DFT results

According to PET-OMAD-S (machine-learned potential), KRhSe2 (R-3m) has a ΔHf of -0.72 eV per atom.
According to GGA-PBEsol, rhombohedral Mg2Cd5S5Se2 (R3m) has a ΔHf of -0.77 eV per atom.
According to HSE06, tetragonal MnCo2Al3 (P4/mmm) (remark: doubtful) has a ΔHf of -0.39 eV per atom.
Measurements on NiHf (Cmcm) find a formation enthalpy of -96.7 kJ/mol, or -0.501 eV per atom (by direct synthesis calorimetry). According to r²SCAN, trigonal NiHf (P31m) has a ΔHf of -0.42 eV per atom.
According to HSE06, tetragonal In5GaP2As4 (P4mm) (remark: doubtful: it includes the strain energy of another functional's geometry) has a ΔHf of -0.03 eV per atom.
According to SevenNet-0 (machine-learned potential), rhombohedral Mg3GeZn3O7 (R3m) has a ΔHf of -1.86 eV per atom.
According to MACE-MPA-0 (machine-learned potential), monoclinic Fe9Al2Ga (C2/c) has a ΔHf of -0.17 eV per atom.
According to GGA-PBEsol, HfZrAg (P4/nmm) has a ΔHf of -0.13 eV per atom.
According to r2SCAN+D3(BJ)-ATM, WC-type ZrTe has a ΔHf of -1.08 eV per atom.
At the RPA@r2SCAN level, cubic HfAgZn2 (Fm-3m) shows a ΔHf of -0.04 eV per atom.
According to HSE06, rhombohedral VBSe (R-3m) (remark: doubtful: it includes the strain energy of another functional's geometry) has a ΔHf of -0.83 eV per atom.
According to LDA, orthorhombic WMoCo3Al3 (Pmm2) (remark: doubtful: it includes the strain energy of another functional's geometry) has a ΔHf of -0.08 eV per atom.
At the PET-OMat-S (machine-learned potential) level, tetragonal AgFeS2 (I-4) shows a ΔHf of -0.19 eV per atom.
According to vdW-DF3-opt1, cubic Zn6SnSiNF (F-43m) has a ΔHf of 0.15 eV per atom.
According to r2SCAN-L, hexagonal Hf3RhCo2Al3 (P-62m) has a ΔHf of -0.64 eV per atom.
At the r²SCAN level, rhombohedral TiNbC (R3m) shows a ΔHf of -0.66 eV per atom.
At the MACE-MPA-0 (machine-learned potential) level, rhombohedral Sn3Ge7Pb6 (R3m) shows a ΔHf of 0.21 eV per atom.
Experiment gives IrGa (Pm-3m) a formation enthalpy of -86.6 kJ/mol, or -0.449 eV per atom (give or take 0.019, by direct synthesis calorimetry). According to GGA-PBEsol, rhombohedral IrGa (R-3m) has a ΔHf of -0.28 eV per atom.
According to RPA@r2SCAN, monoclinic MgZr2N (C2/m) has a ΔHf of -0.91 eV per atom.
At the LDA level, tetragonal Rh2Co3 (I4/mmm) (remark: doubtful: it includes the strain energy of another functional's geometry) shows a ΔHf of 0.08 eV per atom.
According to r2SCAN-L, MnGaGe (P4/nmm) (spins ferromagnetic) (remark: doubtful: it includes the strain energy of another functional's geometry) has a ΔHf of -0.13 eV per atom.
According to AM05, TiNbMn4 (P-3m1) (remark: doubtful: it includes the strain energy of another functional's geometry) has a ΔHf of -0.27 eV per atom.
At the MACE-MPA-0 (machine-learned potential) level, tetragonal ZrTiMn2Co2 (P-4m2) shows a ΔHf of -0.28 eV per atom.
According to HSE06, Hf9Ni11 (I4/m) (remark: doubtful: it includes the strain energy of another functional's geometry) has a ΔHf of -0.41 eV per atom.